First-principles data

GFN1-xTB (tight binding) gives γ-Si3N4 [Fd-3m] (+0.5% biaxial strain in the (001) plane) a mean atomic volume of 9.1 A^3/atom. Experiment gives unstrained Si3N4 (P63/m) a volume of 10.39 Å³/atom (150 K, diffraction).
SevenNet-0 (machine-learned potential) predicts that cubic Cs2GeI6 [Fm-3m] (-1.2% uniaxial strain along [110]) has a mean atomic volume of 45.3 A^3/atom.
rev-vdW-DF2 gives rhombohedral ReAg2Cl6 [R-3] (-2.4% biaxial strain in the (0001) plane) a magnetization M of 0.33 μB per atom.
MACE-MPA-0 (machine-learned potential) gives Pt2PdNiSi4 [Pm] a bulk modulus K of 163 GPa.